Task: estimate the r2SCAN meta-GGA result for AgCu2Zn3 (P4/mmm).
Answer: unit-cell edge length a 2.836 angstrom and lattice constant c 10.06 angstrom

Q: What does r2SCAN meta-GGA give for the (11-20) surface plane of LaNO2Sc2 (P-3m1) (8.0 Å thick layer)?
A: The density of states within about 0.2 eV of the Fermi energy is 0.363 states/eV per atom.

Task: estimate the HSE06 hybrid DFT result for CaIn2S3Te (C2).
Answer: formation enthalpy -0.95 eV atom⁻¹

Q: What does MACE-MPA-0 (machine-learned potential) give for La substituting for Sr in SrPdZnGa (R3m) (1 in 8)?
A: The ΔE_sub is -0.23 eV.

Task: estimate the rMS-RPBEl result for the point defect Vac(Al)^× in Al2TiV (P4/mmm) (cell size N_atoms = 36).
Answer: density of states within about 0.4 eV of the Fermi energy 0.770 states/eV per atom

Q: What does DFT (PBEsol) give for Si substituting for Ge in Fe6AlGe (P4/mmm) (1 in 4)?
A: The density of states within about 0.4 eV of the Fermi energy is 0.721 states/eV per atom, the near-E_F spin polarization is -42.47 %, the cell spin magnetic moment is 52.85 Bohr magnetons and the largest on-site spin moment is 2.316 Bohr magnetons.

Task: estimate the HSE03 result for the (110) surface plane of AlO4W (C2/m) (4.8 Å thick layer) (remark: doubtful: it includes the strain energy of another functional's geometry).
Answer: surface energy γ 1.37 J m⁻²

Task: estimate the HSE06 hybrid DFT result for Sn substituting for Bi in BiTaO4 (Pnc2) (1 in 4).
Answer: calculated widest gap in the density of states around E_F 1.665 eV, calculated highest occupied to lowest unoccupied eigenvalue gap 1.057 eV, cell spin magnetic moment 1 Bohr magnetons and largest on-site spin moment 0.217 Bohr magnetons
Measurements on undoped BiTaO4 (P-1) find a band gap of 3.06 eV (powder, UV-vis diffuse reflectance).

Q: What does r2SCAN meta-GGA give for Au4SnY (P4/mmm)?
A: The density of states within about 0.4 eV of the Fermi energy is 0.335 states/eV per atom.

Q: What does DFT-LDA give for CsNaTe (P4/nmm)?
A: The calculated E_gap is 1.77 eV.

Task: estimate the r2SCAN+SOC result for the point defect N(i)^× in BLaPtRh2 (P4/mmm) (vs. pure elements, 30 atoms/cell) (remark: doubtful: it includes the strain energy of another functional's geometry).
Answer: formation energy E_f 1.14 eV

Q: What does MS0 give for Cd substituting for Ag (site 1 of 3) in Ag5Cu4 (R3) (1 in 20) (remark: doubtful: it includes the strain energy of another functional's geometry)?
A: The ΔE_sub is -0.16 eV.

Q: What does HSE06 hybrid DFT give for the (010) surface of HfNb2P (Cmcm) (14.7 Å film) (remark: doubtful: it includes the strain energy of another functional's geometry)?
A: The surface energy γ is 2.47 J m⁻².

Q: What does DFT (PBEsol) give for the point defect Hf(La) in LaSSbZn (R-3m) (1-in-8 replacement)?
A: The calculated highest occupied to lowest unoccupied eigenvalue gap is 0.000 eV.

Q: What does r2SCAN0 give for Cd substituting for Ag (3-fold site) in Ca2RuAg3O6 (C2/m) (1 in 9) (remark: not the ground state; doubtful: the k-mesh, or the interpolation on it, may be too coarse)?
A: The calculated widest gap in the density of states around E_F is 1.257 eV and the calculated highest occupied to lowest unoccupied eigenvalue gap is 0.195 eV.

Q: What does DFT (PBEsol) give for a (100) slab of GeScTe (slab thickness of about 10 Å, surface indexed in the ordered cell) (remark: doubtful)?
A: The density of states within about 0.2 eV of the Fermi energy is 0.510 states/eV per atom.

Task: estimate the SCAN+rVV10 result for the (0001) surface of Ta3W4Mo2 (P-3m1) (16.5 Å film).
Answer: work function φ 3.77 eV

Task: estimate the DD-r2SCANH result for a neutral O vacancy (next to 3 Li and 3 Ta) in Li3TaO4 (I-43m) (32-atom cell).
Answer: calculated highest occupied to lowest unoccupied eigenvalue gap 3.714 eV

Q: What does r2SCAN+D3(BJ)-ATM give for the (11-20) surface plane of corundum-type O3V2 (R-3c) (4.8 Å thick layer)?
A: The calculated E_gap is 0.00 eV.
In experiments on bulk O3V2 (phase not stated), the band gap is 0.6 eV (approximate, insulating phase below about 150 K).

Task: estimate the DFT (PBEsol) result for the (010) surface plane of O4PdPtRb2 (Amm2) (9.7 Å thick layer).
Answer: work function φ 3.57 eV

Q: What does optPBE-vdW give for Br6CdCsY (P312)?
A: The calculated widest gap in the density of states around E_F is 3.329 eV and the calculated highest occupied to lowest unoccupied eigenvalue gap is 3.329 eV.

Task: estimate the DFT (PBEsol) result for HgZn2S2Se (R3m).
Answer: lowest zone-center optical phonon frequency (negative if imaginary) 27.56 cm⁻¹

Task: estimate the DFT-LDA result for the point defect Pt(Mg)^× in Mg2Pt3Si (R-3m) (vs. pure elements, 24 atoms/cell) (remark: doubtful: it includes the strain energy of another functional's geometry).
Answer: formation energy E_f 1.57 eV

Q: What does DFT (PBEsol) give for the (11-20) surface plane of As2Cu2Y (P-3m1) (6.0 Å thick layer)?
A: The work function φ is 4.37 eV.